DFT results

r²SCAN+rVV10 run on Nb3Te2 [I4/mmm, tetragonal], (001) facet finished: surface energy = 0.24 J/m²
r²SCAN run on ZrCa2Si4O12 [P2_1/m, monoclinic] finished: volume = 13.5 Å³ per atom
r²SCAN run on AlCo2Fe2 [R-3m, rhombohedral] finished: volume = 11.5 Å³ per atom
r²SCAN run on AgNa5O4 [C2/m, monoclinic], (10-1) facet finished: surface energy = 0.57 J/m²
r²SCAN+U run on NiVF6 [R-3] finished: gain of a spin spiral over the lowest collinear order = 0.0 meV per magnetic atom, share of a twist's cost that competing couplings take away = 90 %, angle from collinear of the spiral's nearest spins that turn = 0.00 °, twist of the spin spiral = 0 ° per nm
r²SCAN run on AlCoLu [Amm2, orthorhombic] finished: bulk modulus = 99 GPa
PBEsol+DMFT at 600 K with a fixed double counting run on MoTi4C5 [R-3m, rhombohedral] finished: magnetic ions' share of the states at the poorer edge of the gap by DMFT, taken as 0 if there is no gap or a wide band sets it = 0.00 %
r²SCAN run on Sr2SiS4 [P2_1/m, monoclinic], (011) facet finished: surface energy = 0.33 J/m²
r²SCAN run on Ru3Mn [P6_3/mmc, hexagonal], (10-10) facet finished: surface energy = 2.69 J/m²
r²SCAN run on Ca2TeO5 [C2/c, monoclinic], (11-2) facet finished: ionization energy = 6.53 eV
r²SCAN run on full-Heusler AlVFe2 finished: bulk modulus = 239 GPa
r²SCAN run on CaNiN [P42/mmc] finished: volume = 14.6 Å³ per atom; vs experiment: volume 14.98 Å³/atom (diffraction)